Within GGA-PBE, diamond cubic Sn (+0.8% uniaxial deformation along [001]) is found to have a density of electronic states g(E) within roughly 0.2 eV on either side of the Fermi level of 0.088 states/eV per atom.

A sheet of Hf2TaSe6 (+1.6% biaxial strain in its plane) was studied in DFT-LDA, where its density of electronic states g(E) within roughly 0.2 eV on either side of the Fermi level equals 0.359 states/eV per atom.

Within GGA-PBEsol, orthorhombic PbNi3S4 (Pmmm) is found to have a density of electronic states g(E) within roughly 0.2 eV on either side of the Fermi level of 0.529 states/eV per atom.

SrCuOS (Pm) (-2% uniaxial strain along [100]) was studied in DFT-LDA, where its density of electronic states g(E) within roughly 0.2 eV on either side of the Fermi level equals 0.358 states/eV per atom, its strain energy E_s equals 0.915 meV per atom and its uniaxial normal stress (compression negative) equals -0.827 GPa.

Within GGA-PBE, orthorhombic HfZr3CN3 (Amm2) (-3.6% strain along [001], no Poisson relaxation) is found to have a density of electronic states g(E) within roughly 0.2 eV on either side of the Fermi level of 0.263 states/eV per atom, a strain energy E_s of 30.32 meV per atom and a uniaxial normal stress (compression negative) of -23.68 GPa.

W6Ag (Fmmm) (+1.6% biaxial strain in the (100) plane, other dimensions held) was studied in GGA-PBEsol, where its density of electronic states g(E) within roughly 0.2 eV on either side of the Fermi level equals 0.539 states/eV per atom and its average of the two in-plane principal stresses (tension taken as positive) equals 8.765 GPa.

Within r²SCAN, ScAlAs2 (P4/mmm) (remark: doubtful) is found to have a density of electronic states g(E) within roughly 0.2 eV on either side of the Fermi level of 0.167 states/eV per atom.

Measurements on Pd (Fm-3m) find a shear modulus of 44 GPa (ultrasonic pulse-echo overlap), a Young's modulus of 123 GPa (polycrystal, conventional grain size), a C11 of 226.2 GPa (280 K) and a C12 of 176 GPa (fcc, 298 K). Pd (Fm-3m) was studied in DFT-LDA, where its density of electronic states g(E) within roughly 0.2 eV on either side of the Fermi level equals 2.065 states/eV per atom, its Fermi velocity averaged over the Fermi surface equals 3.056 10⁵ m/s, its arithmetic mean of the Voigt and Reuss shear moduli equals 58.37 GPa, its Hill-averaged Young's modulus equals 161.4 GPa, its single-crystal elastic constant C11 equals 275.4 GPa and its single-crystal elastic constant C12 equals 206.4 GPa.

Within PBE+D3(BJ), InGa3Te4 (P3m1) (+1% biaxial strain in the (0001) plane) (remark: doubtful) is found to have a density of electronic states g(E) within roughly 0.2 eV on either side of the Fermi level of 0.019 states/eV per atom.

Within r²SCAN, A15 Cr3Pt (Pm-3n) (started as P42/mmc) is found to have a density of electronic states g(E) within roughly 0.2 eV on either side of the Fermi level of 1.456 states/eV per atom and a total-energy difference E − E_Pm-3n of 0.000 meV per atom.

In the lab, NiO (rock salt, Fm-3m) shows an ordered moment of 2 μB (for Ni). tetragonal NiO (P4/nmm) was studied in DFT-LDA, where its density of electronic states g(E) within roughly 0.2 eV on either side of the Fermi level equals 0.778 states/eV per atom, its Fermi velocity averaged over the Fermi surface equals 2.400 10⁵ m/s and its largest single-site spin moment (m_max) equals 0.000 μ_B.

Within GGA-PBEsol, cubic MgZrRuAl (F-43m) (lattice parameters set to MgZrRuGa values) is found to have a density of electronic states g(E) within roughly 0.2 eV on either side of the Fermi level of 0.741 states/eV per atom and a Fermi velocity averaged over the Fermi surface of 3.384 10⁵ m/s.